{"formula": "chalcopyrite ZnSnAs2", "sg": "I-42d", "case": "-0.5% biaxial strain in the (001) plane", "xc": "LDA", "remark": "without LO-TO splitting", "top optical phonon [cm-1]": 255}
{"formula": "KBa2TaO5", "sg": "Immm, No. 71", "xc": "HLE16", "mean electronic relative permittivity": 3.604, "long-wavelength refractive index (mean over directions)": 1.899}
{"formula": "Ni3ZnC", "sg": "Pm-3m", "xc": "CHGNet 0.3.0 (machine-learned potential)", "remark": "without LO-TO splitting", "top optical phonon [cm-1]": 445}
{"formula": "HfPd5Al", "sg": "P4/mmm, No. 123", "xc": "HSE06", "calculated band gap [eV]": 0.0}
{"formula": "CaAl2S4", "sg": "I422, No. 97", "xc": "r2SCAN", "calculated smallest direct gap [eV]": 4.164, "lab value": "CaAl2S4 (Fddd): optical gap 4.83 eV (at 13 K, by optical absorption, on a single crystal)"}
{"formula": "La6MoO12", "sg": "R-3, No. 148", "xc": "TM", "remark": "doubtful", "mean electron mass [m_e]": 4.50}
{"formula": "WMo2S4Te2", "sg": "Cm", "xc": "r2SCAN+D3(BJ)", "mean electron mass [m_e]": 0.63}
{"formula": "GdSiO", "sg": "C2/m, No. 12", "case": "uniaxial strain ε = -1% along [11-20]", "xc": "MACE-MPA-0 (machine-learned potential)", "highest zone-centre vibration of the computed cell [cm⁻¹]": 477.7, "energy relative to the unstrained cell [meV/atom]": 0.890, "uniaxial stress, positive in tension [GPa]": -1.608}
{"formula": "BaSrNBr", "sg": "R3m, No. 160", "xc": "vdW-DF2", "energy of formation [eV/atom]": -1.5}
{"formula": "Cu2Sb-type MnAlGe", "sg": "P4/nmm", "case": "+2% uniaxial strain along [001], other dimensions held", "xc": "r2SCAN", "mean distance to the nearest neighbour [Å]": 2.555, "shortest distance from Mn to its first shell of neighbours [Å]": 2.586, "longest distance from Mn to its first shell of neighbours [Å]": 2.728}
{"formula": "hexagonal perovskite BaNiO3", "case": "uniaxial strain ε = -1% along [0001]", "xc": "SevenNet-0 (machine-learned potential)", "remark": "without LO-TO splitting", "top optical phonon [cm-1]": 540}
{"formula": "MgGa2GeN4", "sg": "I-42m, No. 121", "xc": "PET-OMAD-S (machine-learned potential)", "energy of formation [eV/atom]": -0.6}
{"formula": "TiNb2CN2", "sg": "I4mm, No. 107", "xc": "HSE03", "calculated band gap [eV]": 0.0}
{"formula": "PbCdSSe", "sg": "C2/m", "xc": "r2SCAN", "lowest optical phonon at the zone centre (negative if imaginary) [cm⁻¹]": 44.86}
{"formula": "ZrSe3", "sg": "P21/m, No. 11", "case": "under biaxial strain of +1.5% in the (001) plane", "xc": "GFN1-xTB (tight binding)", "lowest optical phonon at the zone centre (negative if imaginary) [cm⁻¹]": 50.67}
{"formula": "Mg2HgZn2Se5", "sg": "I-4m2, No. 119", "case": "under 2 GPa pressure", "xc": "r2SCAN", "remark": "without LO-TO splitting", "top optical phonon [cm-1]": 347}